First-principles data

We ran MACE-MPA-0 (machine-learned potential) on RuPtNi₂Ge₄ in Pm and found that its atomic volume is 15 Å³ per atom.
Experiment gives TaMoN (P4/nmm) a volume of 12.34 Å³/atom (diffraction). We ran PBEsol on TaMoN in P4/nmm and found that its atomic volume is 12 Å³ per atom.